First-principles data

compound, symmetry, case, observed, method, result
sodium antimonide (Na3Sb), "Cmcm, #63", at a (11-20) biaxial strain of -1.2%, "unstrained Na3Sb (α, P63/mmc): band gap 1.1 eV", GGA-PBEsol, calculated widest DOS gap near the Fermi level EF 0.457 eV; calculated gap between the highest occupied and lowest unoccupied levels 0.457 eV
AlGa2N3, Imm2, "(100) surface, 9.5 Å film", "AlGa2N3 (alloy, P63mc): band gap 4.09 eV (film, photoluminescence peak)", r²SCAN, "calculated direct gap Eg,dir 2.502 eV"
tantalum(V) oxide (Ta2O5), "Cmmm, #65", -, Ta2O5 (Pmmm): volume 12.73 Å³/atom (diffraction), GGA-PBEsol, atomic volume 13.7 Å3/atom
Mo4GaS8(001) surface, "F-43m, #216", slab thickness = 4.8 Å, -, GGA-PBEsol, mean nearest-neighbor separation 2.300 Å; slab thickness d between the centres of the outermost atoms 2.802 Å; minimum distance between any two atoms 2.295 Å